Formula  Symmetry  Method  Volume [Å³ per atom]  measured
wurtzite LiBr  P63mc  DFT-r2SCAN  25.0  LiBr (Fm-3m): volume = 20.81 Å³/atom (diffraction)